Within DFT (PBE), cubic Cs2TlBiBr6 [Fm-3m] (ε_biax = -1.5% in the (001) plane) is found to have a calculated band gap of 1.57 eV.
omega-phase Ti (+1% strain applied along the [11-20] axis) was studied in WC, where its density of states N(E) averaged over approximately E_F ± 0.2 eV equals 0.996 states/eV per atom and its mean Fermi velocity ⟨v_F⟩ equals 2.163 10⁵ m/s.
Within DFT (r2SCAN), monoclinic Pt3CoGeSi3 [Pm] (ε_biax = -0.5% in the (001) plane) is found to have a calculated band gap of 0.00 eV.
Within DFT (r2SCAN), monoclinic PtSTe [Cm] is found to have a density of states N(E) averaged over approximately E_F ± 0.2 eV of 0.491 states/eV per atom.
Within DFT (PBEsol), rhombohedral MnS [R-3m] (ε_biax = +1.5% in the (10-10) plane) is found to have a magnetization M of 0.00 μB per atom.
monoclinic RuCoNi2 [Cc] (-2.4% strain applied along the [100] axis) was studied in SevenNet-l3i5 (machine-learned potential), where its ΔE vs. the undeformed cell equals 5.637 meV/atom and its uniaxial stress (tension positive) equals -6.785 GPa.
monoclinic Ag2PdSn [Pm] was studied in MACE-MPA-0 (machine-learned potential) (remark: without LO-TO splitting), where its highest phonon wavenumber at q = 0 (without LO–TO splitting) equals 149 1/cm.
Within MACE-MPA-0 (machine-learned potential), TiCoGa5 [P4/mmm] is found to have a volume per atom of 15.2 Å³/atom.
tetragonal NaCuZnO2 [I4mm] (under 7.5 GPa) was studied in LAK, where its density of states N(E) averaged over approximately E_F ± 0.2 eV equals 0.136 states/eV per atom.
rhombohedral RuNiSi4 [R-3m] (under 6 GPa) was studied in DFT (PBEsol), where its volume per atom equals 13.4 Å³/atom.
Within SevenNet-0 (machine-learned potential), rhombohedral InAlO3 [R3c] (ε_biax = +2.25% in the (0001) plane) is found to have a minimum optical phonon frequency ω_min at the Γ point (imaginary modes negative) of 131.4 1/cm.
rhombohedral CsMnCl3 [R-3m] (+3% [1-100] uniaxial strain, lateral dimensions fixed) was studied in DFT (PBEsol) (remark: not the ground state), where its highest spin moment of any atom equals 4.428 μB, its ΔE vs. the undeformed cell equals 2.232 meV/atom and its uniaxial stress (tension positive) equals 0.978 GPa.
cubic AuCu2 [Fd-3m] was studied in DFT (PBEsol), where its ρ equals 13.56 g/cm^3, its mean nearest-neighbour distance equals 2.551 Å, its lattice parameter a equals 6.822 Å and its mean bond length between the Au site and its 16 nearest neighbours equals 2.860 Å.
Within PET-MAD-S 1.6+D3(BJ) (machine-learned potential), trigonal InBNP [P3m1] is found to have a K_0 of 139 GPa.
SiSn [P63mc] (-0.5% biaxial strain in the (0001) plane) was studied in hybrid DFT (HSE06), where its calculated direct gap E_g,dir equals 0.788 eV.
cubic La2RuTiO6 [Fm-3m] was studied in DFT-LDA, where its lattice parameter a equals 7.757 Å, its ρ equals 7.439 g/cm^3 and its mean nearest-neighbour distance equals 2.079 Å.
Within DFT (r2SCAN), MnTe [P63/mmc] (-1.2% biaxial strain in the (0001) plane) is found to have a density of states N(E) averaged over approximately E_F ± 0.2 eV of 0.985 states/eV per atom, a mean Fermi velocity ⟨v_F⟩ of 2.828 10⁵ m/s, an electron spin polarization in an energy window around E_F of -45.36 % and a highest spin moment of any atom of 3.075 μB. When unstrained MnTe (hexagonal NiAs type, P63/mmc) is measured, the ordered moment is 4.8 μB (for Mn, neutron diffraction).
orthorhombic Ba2ZrTiO6 [Pmm2] (+1.5% strain applied along the [001] axis) was studied in DFT (r2SCAN), where its longest Ba bond length in the first coordination shell equals 3.040 Å and its average transverse strain equals -0.315 %.
Within PW91, BaZrTe3 [P63/mmc] (remark: doubtful: it includes the strain energy of another functional's geometry) is found to have a ΔE_f of -1.25 eV/atom.
BP [F-43m] (on the lattice of BAs) was studied in GW (G₀W₀@PBE), where its calculated band gap equals 2.15 eV. When unstrained BP (F-43m) is measured, the band gap is 2.0 eV (298 K).
4H-SiC [P63mc] (ε_biax = +2.4% in the (0001) plane) was studied in Tersoff (force field), where its volume per atom equals 10.8 Å³/atom. Measurements on unstrained SiC (R3m) find a volume of 10.35 Å³/atom (diffraction).
tetragonal MnAuAl4 [I422] (+0.75% strain applied along the [001] axis) was studied in MACE-MPA-0 (machine-learned potential), where its ΔE vs. the undeformed cell equals 0.414 meV/atom and its uniaxial stress (tension positive) equals 1.084 GPa.
Within DFT (PBEsol), trigonal In4B2NSb5 [P3m1] is found to have a density of states N(E) averaged over approximately E_F ± 0.4 eV of 0.366 states/eV per atom.
Within PBE+D3(BJ), orthorhombic AlB3P4 [Imm2] is found to have a ρ of 2.264 g/cm^3, a mean nearest-neighbour distance of 1.910 Å, a lattice parameter a of 3.336 Å, a lattice parameter b of 13.48 Å, a unit-cell parameter c of 5.978 Å and a first-shell ⟨d⟩ at the P site of 1.911 Å.